DFT results

| Compound | Symmetry | System | experiment | Functional | Remark | Highest zone-center phonon [cm⁻¹] |
|---|---|---|---|---|---|---|
| InGaAlP3 | P3m1 | - | - | PET-OMAD-S (machine-learned potential) | without LO-TO splitting | 426 |
| Sc3InN4 | Cmmm | - | - | PET-MAD-S 1.6+D3(BJ) (machine-learned potential) | without LO-TO splitting | 628 |
| Na2NiO2 | Immm | - | - | DFT-PBE | without LO-TO splitting | 573 |
| ScTi4AlN2 | P-6m2 | - | - | MACE-MPA-0 (machine-learned potential) | without LO-TO splitting | 508 |
| H4NF-I | - | - | highest zone-centre phonon 2876 cm⁻¹ (powder, Raman spectroscopy) | DFT-PBE | without LO-TO splitting | 3084 |
| SnPtS2Se2 | Pm | at 2 GPa | - | PBE+D3(BJ) | without LO-TO splitting | 315 |
| TiCu | P-6m2 | - | - | MACE-MPA-0 (machine-learned potential) | without LO-TO splitting | 226 |
| La2TiMnO6 | Fm-3m | - | - | DFT (LDA) | without LO-TO splitting | 782 |
| rock-salt LaSe | - | - | - | DFT-PBEsol | without LO-TO splitting | 188 |
| Sb2SeTe2 | - | sheet | - | WC | without LO-TO splitting | 187 |
| MgCd2HgTe4 | Cm | - | - | DFT-PBE | without LO-TO splitting | 245 |
| YSc2N3 | P-3m1 | - | - | DFT-PBEsol | without LO-TO splitting | 613 |
| LaTaO4 | P2/c | +0.5% uniaxial strain along [001] | unstrained LaTaO4 (P21/c): highest zone-centre phonon 832 cm⁻¹ (polycrystal, 97.5% dense, infrared reflectivity fit) | PET-OMat-S (machine-learned potential) | without LO-TO splitting | 766 |
| tetragonal perovskite BaTiO3 | - | (110) in-plane biaxial strain of +2% | unstrained BaTiO3 (P4mm): highest zone-centre phonon 515 cm⁻¹ (single crystal, Raman) | rigid-ion Morse (force field) | doubtful; without LO-TO splitting | 640 |
| CsAgO | I4/mmm | (001) in-plane biaxial strain of -1% | - | PET-MAD-S 1.6 (machine-learned potential) | without LO-TO splitting | 496 |
| CdZnSe2 | P3m1 | (0001) in-plane biaxial strain of +1% | - | DFT-PBEsol | without LO-TO splitting | 209 |
| Co2PtPd | P4/mmm | - | - | EAM (force field) | without LO-TO splitting | 253 |
| In3BP2As2 | R3m | - | - | PET-OMAD-S (machine-learned potential) | without LO-TO splitting | 690 |
| hexagonal close-packed Cd | - | (0001) in-plane biaxial strain of +2% | - | MACE-MPA-0 (machine-learned potential) | without LO-TO splitting | 100 |
| LaGa2 | P6/mmm | - | - | MACE-MPA-0 (machine-learned potential) | without LO-TO splitting | 223 |
| WMo2 | Fmmm | - | - | EAM (force field) | without LO-TO splitting | 256 |
| Na2CoHfO4 | C2/m | - | - | PET-OMat-S (machine-learned potential) | without LO-TO splitting | 591 |
| HfNbNO3 | P21 | - | - | DFT-PBEsol | without LO-TO splitting | 777 |
| YInB2N4 | Cm | at p = 5 GPa | - | DFT-PBE | without LO-TO splitting | 1262 |